Simulation summary

At the PBEsol level, M'-type yttrium orthotantalate shows a lattice constant a of 5.100 Å, a lattice constant b of 5.419 Å and a lattice constant c of 5.284 Å. As measured, it has a = 5.109, c = 5.296 Å (powder, synchrotron X-ray diffraction, on the paper's own axes).
According to r²SCAN, Sr4Ca2SnGeTe8 (C2/m) has a formation energy of -1.5 eV/atom.
According to PBEsol, PtAgBi$_{2}$ (P$\bar{3}$m1) has a formation energy of -0.1 eV/atom.
At the r2SCAN+SOC level, the Sc$_{2}$AuAl$_{3}$(10$\bar{1}$0) surface (P6$_{3}$/mmc) (13.9 Å film) shows a density of states within about 0.2 eV of the Fermi level of 0.746 states/eV per atom.
At the HSE06 level, the (10-10) surface of Sc3Pt2Ag3 (P-62m) (6.3 Å film) (remark: doubtful: it includes the strain energy of another functional's geometry) shows a surface energy of 1.8 J/m2.
According to MS1, substitutional Ba on the Rb site in RbLiTe (P4/nmm) (1 in 16) (remark: doubtful) has a net spin moment of the cell of 0.991 μB.
At the HSE06 level, WTi$_{3}$O$_{8}$ (Immm) (remark: doubtful: it includes the strain energy of another functional's geometry) shows a formation energy of -2.8 eV/atom.
At the PBEsol+SOC level, BaSrCuSi$_{2}$O$_{7}$ (P2$_{1}$) shows a largest spin moment on one atom of 0.611 μB and a largest orbital moment on one atom, in size of 0.064 μB.
At the HSE06+D3(BJ) level, Sb substituting for Sn (site 2 of 4) in Sn4PtS8Se2 (P3m1) (8.33% Sb) (remark: doubtful) shows a net spin moment of the cell of 0.500 μB and a largest spin moment on one atom of 0.089 μB.
At the r²SCAN level, the BaAuGa$_{2}$(001) surface (Cmcm) (7.2 Å film) shows a work function of 3.0 eV.
According to r²SCAN, reidite (ZrSiO4) (I41/a) has a lattice constant a of 4.739 Å and a lattice constant c of 10.53 Å. In experiments on it, a = 4.73, c = 10.48 Å (scheelite-type, high-pressure phase).
According to HSE06, ScIn$_{4}$GaN$_{6}$ (Cm) has a lattice constant a of 12.67 Å, a lattice constant b of 3.467 Å and a lattice constant c of 8.215 Å.
At the HSE06 level, substitutional Pt on the Mo site in MoAl$_{5}$ (R$\bar{3}$c) (1 in 8) shows a density of states within about 0.4 eV of the Fermi level of 0.245 states/eV per atom.
At the r²SCAN level, WO2 (Fm-3m) shows a lattice constant a of 4.903 Å, a density of 12.16 g/cm³, a mean distance to the nearest neighbour of 2.123 Å and a shortest distance between two atoms of 2.123 Å. Measurements on WO2 (P21/c) find a density of 10.8 g/cm³.
According to r²SCAN, substitutional Y on the Hf site in Hf$_{4}$AlP (P4/mcc) (1 in 16) has a density of states within about 0.4 eV of the Fermi level of 0.628 states/eV per atom.
At the WC level, the V$_{5}$Au(100) surface (Cmmm) (4.4 Å film) shows a work function of 4.2 eV.
At the HSE12 level, the (100) surface of SnTaO3 (C2) (10.3 Å film) shows a calculated smallest direct gap of 1.560 eV.
At the PET-MAD-S 1.6 (machine-learned potential) level, Nb$_{4}$Mo$_{8}$IrRh$_{3}$ (Cm) shows a transverse speed of sound in a polycrystal of 2.895 km/s and an elastic Debye temperature of 384.5 K.
At the PBEsol level, the YBiO$_{3}$(0001) surface (R$\bar{3}$) (9.8 Å film) shows a surface energy of 0.8 J/m2.
According to r²SCAN, Nb$_{2}$S$_{5}$ (C2/c) has a volume of 23 Å³/atom.
At the PBEsol level, V8Ga2C3N3 (P-3m1) shows a formation energy of -0.8 eV/atom.
According to r²SCAN, S substituting for Se in Li4SeO5 (C2/c) (1 in 4) has a lattice constant a of 8.607 Å, a lattice constant b of 5.693 Å, a lattice constant c of 7.732 Å, a mean distance from the doped site to its 5 nearest neighbours of 1.611 Å and a change in volume per atom of -1.940 %.
According to PBEsol, the Mn$_{3}$Fe$_{3}$Co(11$\bar{2}$0) surface (R3m) (4.9 Å film) (remark: not the ground state; doubtful) has a density of states within about 0.2 eV of the Fermi level of 1.270 states/eV per atom, a spin polarisation near the Fermi level of -6.56 % and a largest spin moment on one atom of 2.866 μB.
At the r2SCAN+rVV10 level, SnZnCrSe$_{4}$ (Imma) shows a density of states within about 0.4 eV of the Fermi level of 0.332 states/eV per atom, a spin polarisation near the Fermi level of 29.69 % and a largest spin moment on one atom of 3.184 μB.
At the MS1 level, the YCuS$_{2}$(11$\bar{2}$0) surface (P3m1) (5.8 Å film) shows an electron affinity of 3.0 eV.
At the MS-PBEl level, a (110)-oriented film of NbWMo (about 8 Å thick ({10-10} on the underlying hexagonal axes), with Co for the outermost W) shows a density of states within about 0.2 eV of the Fermi level of 0.940 states/eV per atom.
At the r2SCAN+D3(BJ) level, an atomically thin sheet of VNICl$_{3}$ (P$\bar{1}$) (2 layers) shows an electron affinity of 5.5 eV.
According to PBEsol, CaGe$_{2}$O$_{5}$ (P$\bar{1}$) has a median energy of the optical transitions of 9.465 eV.
According to PBEsol, VIrCoAl (F$\bar{4}$3m) has a density of states within about 0.2 eV of the Fermi level of 0.573 states/eV per atom, a mean Fermi velocity of 1.861 10⁵ m/s, a spin polarisation near the Fermi level of 92.66 %, a shear modulus (Hill average) of 91.94 GPa, a Young's modulus (Hill average) of 243.9 GPa and an elastic constant C11 of 300.6 GPa.
At the PBEsol level, the Cd$_{2}$ZnSeTe$_{2}$(010) surface (Cmc2$_{1}$) (7.6 Å film) shows an ionization potential of 5.4 eV.
At the r²SCAN level, substitutional Rh on the Ir site in FeIr$_{3}$ (Pm$\bar{3}$m) (1 in 24) shows a substitution energy of -0.1 eV.
According to rMS-RPBEl, an atomically thin sheet of ZrWMoS$_{6}$ (Cm) (1 layer) has an ionization potential of 6.1 eV.